Simulation summary

| crystal | space group | system | method | remark | result | measured |
|---|---|---|---|---|---|---|
| orthorhombic ordered Hf$_{0.25}$Zr$_{0.5}$Ti$_{0.25}$O$_{2}$ | C222, #21 | - | DFT-PBEsol | - | energy of formation -3.44 eV/atom | - |
| cubic LiAuGa$_{2}$ | Fm$\bar{3}$m, #225 | - | DFT-r2SCAN | - | volume 15.8 Å³/atom | - |
| tungsten ditelluride | - | two-dimensional (2D) nanosheet, biaxial in-plane strain ε = +0.75% | SevenNet-0 (machine-learned potential) | - | energy relative to the unstrained cell 1.359 meV/atom; mean in-plane stress, positive in tension 0.781 N/m | - |
| indium phosphide | - | +2% biaxial (001) strain at constant perpendicular cell length | HSE06@PBE | - | theoretical smallest direct gap 0.741 eV | unstrained InP (zinc blende, F-43m): band gap = 1.34 eV (300 K) |
| 4H-tin diselenide | P6$_{3}$mc, #186 | - | GW (G0W0 from PBE) | - | theoretical smallest direct gap 1.300 eV | SnSe2 (CdI2 type (C6), P-3m1): smallest direct gap = 1.62 eV (direct transition, optical absorption) |
| CaSbBr | Fmmm | - | DFT (LDA) | - | density of states within about 0.2 eV of the Fermi level 0.210 states/eV per atom | - |
| hexagonal niobium phosphide | P6$_{3}$/mmc, #194 | - | DFT (LDA) | - | density of states within about 0.2 eV of the Fermi level 0.500 states/eV per atom; mean Fermi velocity 4.301 10⁵ m/s | - |
| tetragonal CaIn$_{2}$Se$_{4}$ | I$\bar{4}$2m, #121 | - | MACE-MPA-0 (machine-learned potential) | - | shear modulus (Hill average) 6.78 GPa; Young's modulus (Hill average) 18.61 GPa; elastic constant C11 35.75 GPa; elastic constant C12 30.56 GPa; elastic constant C13 16.75 GPa; elastic constant C33 26.88 GPa | - |
| TaNbP2 | Imm2 | +1.5% uniaxial strain along [010] | DFT-PBEsol | - | theoretical band gap 0.00 eV | - |
| NbMo4 | I4/mmm | - | DFT-PBE | - | energy of formation 0.28 eV/atom | - |
| tetragonal Hf$_{2}$NbMo$_{2}$C$_{5}$ | I4/mmm, #139 | constrained to the Ta$_{2}$NbMo$_{2}$C$_{5}$ lattice | DFT-PBE | - | density of states within about 0.2 eV of the Fermi level 0.378 states/eV per atom | - |
| orthorhombic Ba$_{5}$P$_{4}$ | Pnma, #62 | - | vdW-DF-cx | - | theoretical band gap 0.91 eV | - |
| tetragonal LaFeZn$_{2}$ | P4/mmm, #123 | - | PET-OMat-S (machine-learned potential) | not the ground state | bulk modulus 64 GPa | - |
| alpha-quartz silica | - | - | SevenNet-l3i5 (machine-learned potential) | - | volume 13.4 Å³/atom | volume = 12.56 Å³/atom (diffraction) |
| monoclinic ordered Mg$_{0.5}$Hg$_{0.5}$Se | Pm, #6 | ε$_{biax}$ = -0.5% in the (001) plane | DFT-PBEsol | - | lattice constant a 5.967 Å; lattice constant b 4.278 Å; lattice constant c 12.87 Å; density 5.806 g/cm³; mean distance to the nearest neighbour 2.588 Å; shortest distance from Mg to its first shell of neighbours 2.565 Å | - |
| tetragonal Mo$_{2}$RuCo | P4/mmm, #123 | - | MACE-MPA-0 (machine-learned potential) | without LO-TO splitting | top optical phonon 184 cm-1 | - |
| SrInSn | P63/mmc | - | DFT-PBEsol | without LO-TO splitting | top optical phonon 164 cm-1 | - |
| marcasite-type ruthenium diantimonide | Pnnm, #58 | ε$_{biax}$ = -1.2% in the (001) plane | DFT-PBE | - | energy relative to the unstrained cell 6.294 meV/atom; mean in-plane stress, positive in tension -3.868 GPa | - |
| antimony telluride | - | two-dimensional (2D) nanosheet, biaxial in-plane strain ε = -1.5% | DFT-HSE06 | - | theoretical smallest direct gap 1.264 eV | - |
| MgCr2S4 | Fd-3m | on the lattice of CdCr2S4 | DFT-r2SCAN | without LO-TO splitting | top optical phonon 367 cm-1 | - |
| Cs2Se | Fdd2 | - | WC | doubtful: it includes the strain energy of another functional's geometry | energy of formation -1.03 eV/atom | - |
| trigonal NbWS$_{3}$Se | P3m1, #156 | - | r²SCAN+rVV10 | - | theoretical band gap 0.00 eV | - |
| rhombohedral Zr$_{3}$Sn$_{3}$N$_{8}$ | R$\bar{3}$m, #166 | - | SevenNet-0 (machine-learned potential) | - | volume 13.6 Å³/atom | - |
| monoclinic ordered SbPSe$_{1.5}$Te$_{1.5}$ | Pm, #6 | - | DFT (LDA) | - | volume 26.7 Å³/atom | - |